DFT results

LiZnAlF6 [P2] by r²SCAN => atomic volume 9.9 Å³ per atom
NiO2 [P42/mnm] by r²SCAN => formation energy from the elements -0.76 eV/atom
MgZr4C3N2 [P3m1] by r²SCAN => formation energy from the elements -1.17 eV/atom
2H-BP (thickness 20 µm, doping 2e15 cm⁻³) by VASP (mBJ) => BV 1130 V, peak electric field at breakdown 0.965 MV/cm, field required for an electron-initiated impact ionization coefficient of 10⁴/cm 1.18 MV/cm
OsPtSi [Pnma], (100) facet by r²SCAN => E_vac − E_F 4.94 eV
Li2IrZn [F-43m], (331) facet by r²SCAN => surface formation energy 1.13 J/m2
BaAl2 [P4/nmm] by GGA-PBE => formation energy from the elements -0.26 eV/atom
Ca2Sb [I4/mmm], (110) facet by GGA-PBE => surface formation energy 0.55 J/m2
TaTc [Pm-3m], (100) facet by r2SCAN+rVV10 => surface formation energy 3.77 J/m2
ScIrBi [Cmcm] by r2SCAN+rVV10 => formation energy from the elements -0.54 eV/atom
CaCu5-type ThIr5 by GGA-PBE => atomic volume 17.9 Å³ per atom [measured: volume 17.48 Å³/atom (diffraction)]
as-grown Ge:Ga (Ga concentration 10^20.3 cm⁻³, growth at 700 °C) by our DFT code (r2SCAN) => log10 of the free hole concentration p in cm⁻³ 20.30